We ran r²SCAN on the (0001) surface of rhombohedral GeVO₂ (R3̄m, no. 166) (terminated by Ge over O) and found that its workfunction is 3.28 eV. When S vacancy in DyPS4 (I41/acd) (site 32g at 0.09 0.11 0.0) is calculated with HSE06 (remark: further charges may be stable; 4f levels left out), the trap level Et − Ev (2+/1+) is 0.75 eV, the trap depth Ec − Et (2+/1+) is 2.46 eV, the trap level Et − Ev (1+/0) is 1.02 eV and the trap depth Ec − Et (1+/0) is 2.19 eV. When rhombohedral CaZnAsCl (R3̄m, no. 166) is calculated with r2SCAN+rVV10, the lattice strain on going from bulk to free-standing monolayer is -0.3 %, the bulk layer spacing d is 12.51 angstrom and the distance of closest approach between atoms of different layers is 3.67 angstrom. When magnesium-site aluminum in monoclinic CaMg₃GeN₄ (Cm, no. 8) (2a (0.79, 0, 0.15)) is calculated with r2SCAN with HSE06 band edges, the trap level Et − Ev (1+/0) is 2.30 eV and the trap depth Ec − Et (1+/0) is 0.02 eV. When the (001) surface of TiO2-II (Pbcn) (ending in O over Ti, from the bulk band edges) is calculated with HSE06, the ionization potential (IP) is 8.17 eV. In the lab, TiO2 (P42/mnm) shows an ionisation energy of 7.36 eV (single crystal, (001) face, photoelectron spectroscopy). We ran r²SCAN on the (111) surface of cubic La₆In₂CO (Fm3̄m, no. 225) (terminated by a half-occupied layer of O over La₃In) and found that its out-of-plane displacement of outer oxygen atoms (positive away from the slab centre) is -0.58 angstrom. When Mg on La's site in La3YO6 (R-3) is calculated with HSE06, the trap level Et − Ev (2+/1+) is 0.63 eV, the trap depth Ec − Et (2+/1+) is 4.75 eV, the trap level Et − Ev (1+/1-) is 1.23 eV and the trap depth Ec − Et (1+/1-) is 4.15 eV. When Si on As's site in PbAs2O6 (P-31m) (in the growth that favours it most) is calculated with r2SCAN with HSE06 band edges (remark: further charges may be stable), the ΔEf(q = +1) with the Fermi energy at the VBM is 2.44 eV, the ΔEf(q = 0) with the Fermi energy at the VBM is 2.19 eV and the ΔEf(q = -1) with the Fermi energy at the VBM is 2.38 eV. When germanium-site aluminum in monoclinic Sr₂Ge₃O₈ (C2/m, no. 12) (4h site at (0, 0.26, 0.5)) is calculated with r2SCAN with HSE06 band edges, the trap level Et − Ev (0/1-) is 1.57 eV and the trap depth Ec − Et (0/1-) is 3.09 eV. When the (201) surface of monoclinic Ca₃Ga₄Ge₂ (C2/m, no. 12) (terminated by 3 Ca over Ga) is calculated with r²SCAN, the workfunction is 3.24 eV. We ran r²SCAN on a neutral Ge vacancy in Cu2Ge (P-62m) (site 2d at 1/3 2/3 0.5, Ge-rich) and found that its ΔEf without atomic relaxation is 0.34 eV and its change in total magnetic moment is 0.0 μB. When a complex of silicon-site boron and a copper interstitial defect in α-quartz SiO₂ (P3₂21, no. 154) is calculated with PBE0 (remark: the host may rearrange around B_Si–Cu_i(-2)), the trap level Et − Ev (0/2-) is 7.01 eV.